Calculated properties

1. KLiO (space group No. 216): PBEsol (remark: without LO-TO splitting) highest Γ-point phonon frequency 310 cm-1
2. Sn3Si7 (space group I-4m2), at 1 GPa: PBEsol (remark: without LO-TO splitting) highest Γ-point phonon frequency 469 cm-1
3. Cu2HfSe5Sr2 (space group No. 12): MACE-MPA-0 (machine-learned potential) (remark: without LO-TO splitting) highest Γ-point phonon frequency 187 cm-1
4. Cs2O5SSe (space group No. 1): MACE-MPA-0 (machine-learned potential) (remark: without LO-TO splitting) highest Γ-point phonon frequency 1012 cm-1
5. Cu2MgS4Sn (space group No. 111): PBEsol (remark: without LO-TO splitting) highest Γ-point phonon frequency 363 cm-1
6. Sc2Sn (space group No. 194): PBEsol (remark: without LO-TO splitting) highest Γ-point phonon frequency 242 cm-1
7. Pt2Mo-type VNi2 (space group Immm), +1.6% biaxial strain in the (010) plane, other dimensions held: PBEsol (remark: without LO-TO splitting) highest Γ-point phonon frequency 260 cm-1
8. AlGa2In2P5 (space group No. 119): PBEsol (remark: without LO-TO splitting) highest Γ-point phonon frequency 431 cm-1
9. AsGa4NP2 (space group No. 8): SevenNet-0 (machine-learned potential) (remark: without LO-TO splitting) highest Γ-point phonon frequency 377 cm-1
10. CHf3N3Zr (space group No. 221): SevenNet-l3i5 (machine-learned potential) (remark: without LO-TO splitting) highest Γ-point phonon frequency 539 cm-1
11. BiBrZn (space group No. 63), with the lattice vectors of ZnBiI: r²SCAN+D3(BJ) (remark: without LO-TO splitting) highest Γ-point phonon frequency 189 cm-1
12. CdPb3S2Se2 (space group No. 160), +3.6% shear, axes [11-20] and [1-100]: PET-MAD-S 1.6 (machine-learned potential) (remark: without LO-TO splitting) highest Γ-point phonon frequency 243 cm-1
13. VTl2F4 (space group I4/mmm), +0.8% biaxial strain in the (001) plane: PET-OMat-S (machine-learned potential) (remark: without LO-TO splitting) highest Γ-point phonon frequency 412 cm-1
14. I4InNaRb2 (space group No. 10), (100)-plane biaxial strain: +1.5%: PBEsol (remark: without LO-TO splitting) highest Γ-point phonon frequency 113 cm-1
15. CaGa3Al4 (space group P4/mmm): HSE12 (remark: without LO-TO splitting) highest Γ-point phonon frequency 325 cm-1
16. tantalum trialuminide (space group No. 221): PBEsol (remark: without LO-TO splitting) highest Γ-point phonon frequency 337 cm-1
17. Cd2Hg2SeTe3 (space group No. 160): Stillinger-Weber (force field) (remark: without LO-TO splitting) highest Γ-point phonon frequency 219 cm-1
18. SnSi3O8 (space group C2/m): PBEsol (remark: without LO-TO splitting) highest Γ-point phonon frequency 869 cm-1
19. PtV (space group No. 65): r²SCAN (remark: without LO-TO splitting) highest Γ-point phonon frequency 305 cm-1
20. PdV5 (space group No. 65), under an applied pressure of 3 GPa: r²SCAN (remark: without LO-TO splitting) highest Γ-point phonon frequency 298 cm-1
21. Al3BN2P2 (space group No. 115), under an applied pressure of 4 GPa: r²SCAN (remark: without LO-TO splitting) highest Γ-point phonon frequency 747 cm-1
22. VS2 (space group R3m), -3.6% uniaxial strain along [1-100], other dimensions held: r²SCAN+D3(BJ) (remark: without LO-TO splitting) highest Γ-point phonon frequency 457 cm-1 [measured: unstrained VS2 (P-3m1): highest zone-centre phonon 390 cm⁻¹ (powder, 5 K, far-infrared absorption in a CsI pellet)]
23. Cs2HgGeSe4 (space group I-42m), -2.4% uniaxial strain along [110]: PBEsol (remark: without LO-TO splitting) highest Γ-point phonon frequency 263 cm-1
24. Co3V2 (space group No. 139): PBEsol (remark: without LO-TO splitting) highest Γ-point phonon frequency 304 cm-1